Computed values

SevenNet-l3i5 (machine-learned potential) gives Pt10In2CS [Pmmm] a volume of 16 Å³ per atom. GFN1-xTB (tight binding) predicts that CGeSi14 [P-4m2] has a lowest optical phonon at the zone centre (negative if imaginary) of 95.19 cm⁻¹. MACE-MPA-0 (machine-learned potential) gives wurtzite MgTe a shear modulus (Hill average) of 12.13 GPa, a Young's modulus (Hill average) of 32.57 GPa, an elastic constant C11 of 50.29 GPa, an elastic constant C12 of 27.96 GPa, an elastic constant C13 of 22.55 GPa and an elastic constant C33 of 63.88 GPa. DFT (PBE) gives GaCe3 [Pm-3m] (at the lattice parameters of Ce3Al) a density of states within about 0.2 eV of the Fermi level of 2.874 states/eV per atom, a mean Fermi velocity of 1.488 10⁵ m/s, a spin polarisation near the Fermi level of 22.41 % and a largest spin moment on one atom of 0.394 μB. HSEsol predicts that a nanosheet of ordered Sn0.5Si0.5F4 has an electron affinity of 5.9 eV. DFT (PBEsol) gives FeO [Fm-3m] (+1.5% uniaxial strain along [111]) a lattice constant a of 4.253 Å, a density of 6.207 g/cm³, a mean distance to the nearest neighbour of 2.126 Å, a shortest distance from Fe to its first shell of neighbours of 2.126 Å, a longest distance from Fe to its first shell of neighbours of 2.126 Å and a mean transverse strain of -0.624 %. In experiments on unstrained FeO (wustite, Fm-3m), the density is 5.956 g/cm³ (X-ray density from cell volume, diffraction). In experiments on unstrained FeO (wüstite, rock-salt, Fm-3m), a = 4.31 Å (non-stoichiometric, iron-deficient). Stillinger-Weber (force field) gives HgCd2S2Se [P3m1] a volume of 26 Å³ per atom. DFT (PBE) gives a nanosheet of TiSe2 (remark: doubtful) a work function of 5.4 eV. DFT (PBE) gives LiAgSO4 [P6_3] a hole mass (harmonic mean over directions) of 4.897 m_e. DFT (PBE) gives CaZrO3 [Cm] (-1.6% biaxial strain in the (010) plane) a mean electron mass of 1.26 electron masses. revTPSS gives ordered In0.5Al0.5P [P3m1] a theoretical smallest direct gap of 1.692 eV. In experiments on In0.5Al0.5P (zincblende random alloy, F-43m), the smallest direct gap is 2.6 eV (film, low-temperature optical absorption). DFT (PBEsol) gives ordered Al0.5Ga0.5P [P-4m2] (P-4m2 atomic arrangement with 22% mixed pairs) a lattice constant a of 3.863 Å, a lattice constant c of 16.36 Å, a density of 3.237 g/cm³ and a mean distance to the nearest neighbour of 2.363 Å. MACE-MPA-0 (machine-learned potential) predicts that SnZrS4 [P-4m2] has an elastic constant C11 of 59.02 GPa, an elastic constant C12 of 111.9 GPa, an elastic constant C13 of 33.96 GPa, an elastic constant C33 of 52.59 GPa and an elastic constant C44 of -108.7 GPa. mBJ gives ordered Ge0.2Si0.8C [I-4] a theoretical smallest direct gap of 2.993 eV. r²SCAN+D4 predicts that cristobalite-like BPO4 (uniaxial [100] strain of +0.5%) has a theoretical band gap of 8.3 eV. DFT-LDA gives FeHI [P63/mmc] (remark: not the ground state) a volume of 17 Å³ per atom. DFT-LDA predicts that CdCaO2 [P4/mmm] has a volume of 14 Å³ per atom. r2SCAN meta-GGA gives ordered Sc0.125Ga0.5Al0.375N [Pm] (uniaxial [100] strain of -1%) a lattice constant a of 5.471 Å, a lattice constant b of 3.202 Å, a lattice constant c of 10.37 Å, a density of 4.724 g/cm³, a mean distance to the nearest neighbour of 1.919 Å and a shortest distance from Sc to its first shell of neighbours of 2.013 Å. MACE-MPA-0 (machine-learned potential) gives HfGeSi4P8 [I-4] a volume of 19 Å³ per atom. DFT (PBE) gives Al5GaAs6 [Cm] (uniaxial [100] strain of +1%) a volume of 24 Å³ per atom. DFT (PBEsol) predicts that CoRu3 [P-6m2] has a largest spin moment on one atom of 0.000 μB. DFT (PBE) gives Ta3HfO8 [C2/m] a density of states within about 0.4 eV of the Fermi level of 0.448 states/eV per atom. WC predicts that epsilon-Fe has a density of states within about 0.2 eV of the Fermi level of 1.170 states/eV per atom. DFT (PBE) gives Hf2N [P4_2/mnm] (under biaxial strain of +2.25% in the (001) plane, other dimensions fixed) a density of states within about 0.2 eV of the Fermi level of 0.419 states/eV per atom.